Simulation summary

Cu3ZnF8 (Cmmm) was studied in DFT (PBE), where its calculated band gap equals 0.00 eV.
Within DFT (PBEsol), Ga3AlO6 (R32) (R32 chemical order, 50% hetero-pairs) is found to have a density of 5.839 g/cm³, a mean distance to the nearest neighbour of 1.915 Å, a lattice constant a of 4.950 Å and a lattice constant c of 26.71 Å.
Na2Fe2B2O7 (P-31c) was studied in r2SCAN meta-GGA, where its magnetic moment equals 0.00 μB per atom.
TiSiO4 (titanium orthosilicate) (I-4) ((110) plane strained biaxially by -0.5%) was studied in PET-OMat-S (machine-learned potential), where its energy relative to the unstrained cell equals 0.278 meV/atom and its mean in-plane stress, positive in tension equals -0.420 GPa.
Cu2BiSbS4 (P21/m) was studied in PET-OMat-S+D3(BJ) (machine-learned potential), where its shear modulus (Hill average) equals 25.87 GPa, its Young's modulus (Hill average) equals 68.10 GPa, its Poisson's ratio (Hill average) equals 0.316, its longitudinal speed of sound in a polycrystal equals 4.042 km/s, its transverse speed of sound in a polycrystal equals 2.096 km/s and its elastic Debye temperature equals 254.6 K.
Within GFN1-xTB (tight binding), A15 tungsten is found to have a volume of 17.7 Å³ per atom. When it is measured, the volume is 16.42 Å³/atom (diffraction).
wurtzite cadmium telluride (P63mc) was studied in DFT-LDA, where its hole mass (harmonic mean over directions) equals 0.156 m_e. In experiments on CdTe (F-43m), the hole mass is 0.72 mₑ (of the heavy hole).
Within PBE+U, TlCrTaO6 (Ima2) is found to have a volume of 16.1 Å³ per atom.
A two-dimensional structure of TaSe2 (tantalum diselenide) was studied in DFT (PBE) (remark: without LO-TO splitting), where its highest zone-center phonon equals 253 cm⁻¹.
H12CuSnN2O6 (P-1) was studied in SevenNet-0+D3(BJ) (machine-learned potential), where its formation energy equals -0.93 eV per atom.
SrAu2 (P6/mmm) ((0001) plane strained biaxially by -0.5%) was studied in r2SCAN meta-GGA (remark: without LO-TO splitting), where its highest zone-center phonon equals 126 cm⁻¹.
Pb2TiSnO6 (P4/mmm) was studied in DFT-LDA, where its calculated band gap equals 1.80 eV.
Within r2SCAN meta-GGA, NbReSi (P-62m) is found to have a density of states within about 0.2 eV of the Fermi level of 0.642 states/eV per atom.
Within DFT (PBE), RuCoSi4 (R-3m) is found to have a density of states within about 0.2 eV of the Fermi level of 0.357 states/eV per atom.
ScAg2Cd (Fm-3m) was studied in DFT (PBE), where its density of states within about 0.2 eV of the Fermi level equals 0.680 states/eV per atom, its mean Fermi velocity equals 4.953 10⁵ m/s, its Drude plasma energy (mean over directions) equals 4.978 eV and its resistivity times mean free path, ρλ (mean over directions) equals 10.93 10⁻¹⁶ Ω m².
Within DFT (PBEsol), InGaS3 (R32) is found to have a hole mass (harmonic mean over directions) of 0.623 m_e.
LiCdC12 (P6/mmm) was studied in DFT (PBE) (remark: doubtful: it relaxed to a cell whose proportions differ from the given one's by over 8%), where its formation energy equals -0.07 eV per atom.
H2CuSiO4 (Pm) was studied in MACE-MPA-0 (machine-learned potential) (remark: without LO-TO splitting), where its highest zone-center phonon equals 2691 cm⁻¹.
Ba2SrTi3O9 (P4mm) ((001) plane strained biaxially by -1.6%) was studied in revPBE, where its hole mass (harmonic mean over directions) equals 1.512 m_e, its energy relative to the unstrained cell equals 4.621 meV/atom and its mean in-plane stress, positive in tension equals -3.278 GPa.
Within PET-OMat-S (machine-learned potential), SiGe (P-3m1) (uniaxial strain ε = -4.5% along [0001]) is found to have a volume of 21.3 Å³ per atom.
Within PET-OMat-S (machine-learned potential), KMgAs (P4/nmm) is found to have a volume of 27.5 Å³ per atom.
Within r2SCAN meta-GGA, SrAlSiH (P3m1) is found to have a bulk modulus of 56 GPa.
Within DFT (PBE), Ti3Cu2Al (Pmmn) is found to have a density of states within about 0.4 eV of the Fermi level of 0.636 states/eV per atom.
Within PW91, Ag5NiSn2 (Pmm2) (+2.4% axial strain along [001] at fixed cross-section) is found to have a density of states within about 0.2 eV of the Fermi level of 0.334 states/eV per atom.